Calculated properties

Compound; Space group; Case; Functional; Atomic volume [Å3/atom]; expt.
matlockite PbFCl; -; at a pressure of 1 GPa; r²SCAN; 20.0; PbFCl (P4/nmm) at ambient pressure: volume 20.40 Å³/atom (diffraction)
Mg5NdCr4; P-3m1, trigonal; -; GGA-PBE; 23.0; -
Sn2GeC; I212121, orthorhombic; -; PET-OMat-S (machine-learned potential); 21.9; -
InGaP2; R3m, rhombohedral; +2% (0001) biaxial strain; GFN1-xTB (tight binding); 24.8; -
Ir; Fd-3m; -; PET-OMAD-S (machine-learned potential); 15.1; Ir (Fm-3m): volume 14.15 Å³/atom (diffraction)
alpha-quartz SiO2; -; at a pressure of 1.5 GPa; GGA-PBE; 12.8; SiO2 (P3221) at ambient pressure: volume 12.56 Å³/atom (diffraction)
Al2SeS; P-6m2, hexagonal; -2.25% (0001) biaxial strain; PET-OMAD-S+D3(BJ) (machine-learned potential); 21.2; -
Hf2TiSiO8; Cmm2, orthorhombic; -; GGA-PBE; 11.0; -
γ-Au5Zn8; I-43m; -; GGA-PBE; 16.1; volume 15.32 Å³/atom (diffraction)
SnSi2O6; C222; -; GGA-PBEsol; 16.3; -
Mo3VS8; Pmm2; +0.5% biaxial strain in the (010) plane; PBE+D3(BJ); 17.1; -
In4Al2P5Sb; Pm; -3% uniaxial strain along [001]; PBE+D3(BJ); 24.7; -
HfZrC2; P4/mmm; -2.4% uniaxial strain along [001]; PET-MAD-S 1.6 (machine-learned potential); 12.6; -
KLaZr2Se6; P4/mmm; at 6 GPa; GGA-PBEsol; 25.5; -
Cu4Al3; C2/m, monoclinic; -; PET-OMat-S (machine-learned potential); 13.2; -
HfNiGe2Si2; F222, orthorhombic; -; GGA-PBEsol; 15.2; -
brannerite-type ZnV2O6; -; -; GGA-PBEsol; 10.9; ZnV2O6 (C2): volume 11.07 Å³/atom (diffraction)
MnFePtNi; P4mm, tetragonal; -0.8% (110) biaxial strain; GGA-PBEsol; 12.5; -
InGaO3; R-3, rhombohedral; -; PBE+D3(BJ); 11.5; InGaO3 (P63/mmc): volume 11.42 Å³/atom (diffraction)
TaMnCoAl; F-43m, cubic; uniaxial strain ε = +0.75% along [110]; MACE-MPA-0 (machine-learned potential); 13.1; -
MgZnIn4O8; F-43m, cubic; -; MACE-MPA-0 (machine-learned potential); 13.2; -
Mg2SnTiO6; P4/mmm, tetragonal; -; MACE-MPA-0 (machine-learned potential); 12.2; -
Sc4InN5; R-3m, rhombohedral; -3% (0001) biaxial strain; MACE-MPA-0 (machine-learned potential); 11.3; -
rock-salt LaAs; Fm-3m; -; PBE+D3(BJ); 28.7; volume 28.72 Å³/atom (diffraction)
NiAl2; P-3m1, trigonal; -; LDA; 12.9; -
paraelectric LiTaO3; -; -; GGA-PBE; 10.9; LiTaO3 (R3c): volume 10.57 Å³/atom (293 K, diffraction)
Sc2InN3; P-3m1, trigonal; +3% (0001) biaxial strain; GGA-PBE; 12.5; -
YReRu2Si2; Cmmm; -; GGA-PBE; 16.4; -
V8Mn15B6; Fm-3m, cubic; -; GGA-PBE; 10.5; -
hexagonal GeSb4Te7; P-3m1; -; rev-vdW-DF2; 31.6; -
Al5P3As2; R3m; -; SevenNet-l3i5 (machine-learned potential); 21.8; -
InAlN2; Cm; -1.2% biaxial strain in the (100) plane; GGA-PBEsol; 12.6; -